When a Hf3CN2(10-10) slab (space group P6_322) (film thickness 14.2 Å) is calculated with PBEsol, the density of states within about 0.2 eV of the Fermi level is 0.425 states/eV per atom. We ran HSE06@PBE on the (10-10) surface of BaCP2 (space group R-3m) (4.5 Å film) and found that its calculated smallest direct gap is 1.956 eV. We ran PBE+D3(BJ) on an ultrathin sheet of ordered Na0.5Li0.5NbBr6 (space group Pc) (1 layer thick) and found that its cleavage energy is 0.27 J/m². We ran r2SCAN on an ordered PtGe0.5Si0.5(010) slab (space group Pmc2_1) (film thickness 12.2 Å) and found that its calculated band gap is 0.00 eV. When a neutral As-on-Ga antisite (site 3 of 3) in Ga3AlAs2Sb2 (space group Pmm2) (32-atom cell, from the pure elements) is calculated with SevenNet-l3i5 (machine-learned potential), the formation energy is 1.13 eV. We ran LDA on an alpha-iron(110) slab (film thickness 17.7 Å) and found that its work function is 4.91 eV. Measurements on it find a work function of 5.12 eV ((110) face). We ran PBEsol on silver substituting for tin (Ag_Sn) (site 1 of 4) in Sn4Ge2SeTe5 (space group P3m1) (site fraction 1/12) (remark: doubtful: it includes the strain energy of another functional's geometry) and found that its substitution energy is 0.73 eV. We ran PBE+D3(BJ) on a neutral nitrogen vacancy (V_N) (site 2 of 2) in beta-germanium nitride (28-site supercell) (remark: doubtful) and found that its net spin moment of the cell is 0.455 μB and its largest spin moment on one atom is 0.053 μB. We ran PBEsol+D3(BJ) on a sheet of PbI2 (space group P63mc) (1 layer) and found that its ionization energy is 6.35 eV. We ran PBE on a SnKCsCl6(110) slab (space group F-43m) (film thickness 14.9 Å) and found that its electron affinity is 4.66 eV. When orthorhombic calcium chloride (space group Pnnm) is calculated with HSE06@PBE, the calculated widest gap near the Fermi level is 7.116 eV and the calculated gap between filled and empty levels is 7.116 eV. Measurements on it find a band gap of 10.5 eV (single crystal, XPS and quantum yield). When ordered CoGe0.4Si0.6 (space group C2/m) is calculated with PET-OMat-S (machine-learned potential) (remark: without LO-TO splitting), the highest zone-center phonon is 353 cm⁻¹.